an Al1 In1 S4 Zn1(11-20) slab [R3m, No. 160] (film thickness 7.9 Å) was studied in GGA-PBE, where its mean distance to the nearest neighbour equals 2.333 Å, its distance between the film's outermost nuclei equals 6.556 Å and its shortest distance between two atoms equals 2.192 Å.

a C1 N3 Ti4(010) slab [C2/m, No. 12] (film thickness 4.5 Å) was studied in GGA-PBEsol, where its surface energy equals 3.38 J/m².

Within GGA-PBEsol, La2 Lu1 O6 Y1 [P3m1, No. 156] is found to have a volume of 14.5 Å³ per atom.

Within PBE+D3(BJ), a substitutional Si atom in orthorhombic arsenic (on 1 of 24 sublattice sites) is found to have a lattice constant a of 3.709 Å, a lattice constant b of 10.90 Å, a lattice constant c of 4.244 Å, a mean distance from the doped site to its 3 nearest neighbours of 2.435 Å and a change in volume per atom of -1.373 %.

Co1 O2 Pt1 [R-3m, No. 166] was studied in GGA-PBEsol, where its lattice constant a equals 2.807 Å and its lattice constant c equals 17.73 Å. When it is measured, a = 2.823, c = 17.808 Å (delafossite, hexagonal setting, powder XRD).

Within GGA-PBEsol, Cu replacing Mg in PdF2-type magnesium fluoride (12.5% Cu-doped) is found to have a lattice constant a of 4.947 Å, a mean distance from the doped site to its 6 nearest neighbours of 2.038 Å and a change in volume per atom of 0.391 %.

Within r²SCAN, a Ge1 Si1 Ti1(001) slab [P2/c, No. 13] (film thickness 9.0 Å) is found to have a work function of 4.76 eV.

An ultrathin sheet of Re1 S1 Se3 V1 was studied in LDA, where its formation energy equals -0.64 eV per atom.

Within r²SCAN, wurtzite GaAs [P63mc] is found to have a volume of 22.7 Å³ per atom. Experiment gives GaAs (F-43m) a volume of 22.59 Å³/atom (diffraction).

Within GGA-PBEsol, Cd replacing In (site 6 of 6) in As2 In3 Sb1 [P1, No. 1] (on 1 of 12 sublattice sites) is found to have a substitution energy of 0.58 eV.

Mg1 N4 Sr4 Zn1 [Cmmm, No. 65] was studied in GGA-PBEsol, where its volume equals 19.2 Å³ per atom.

S replacing N (next to 6 Zr) in ordered Hf0.25Zr0.75N [Pm-3m, No. 221] (on 1 of 32 sublattice sites) was studied in LAK (remark: doubtful: it includes the strain energy of another functional's geometry), where its substitution energy equals 2.44 eV.

Within revPBE, Fe replacing Co in Co2 Ni1 Si6 [P-3m1, No. 164] (25% Fe-doped) is found to have a density of states within about 0.4 eV of the Fermi level of 0.321 states/eV per atom.

Within PBE+D3, ordered Sn0.5Ge0.5O2 [Cmmm, No. 65] is found to have a calculated gap between filled and empty levels of 0.156 eV.

Within GGA-PBEsol, C1 N1 Ti2 [R-3m, No. 166] is found to have a lattice constant a of 3.002 Å, a lattice constant c of 14.74 Å, a density of 5.272 g/cm³, a mean distance to the nearest neighbour of 2.122 Å and a shortest distance between two atoms of 2.120 Å.

Within PET-MAD-S 1.6 (machine-learned potential), 3C-elemental silver is found to have a volume of 17.5 Å³ per atom. Experimentally, it has a volume of 17.06 Å³/atom (diffraction).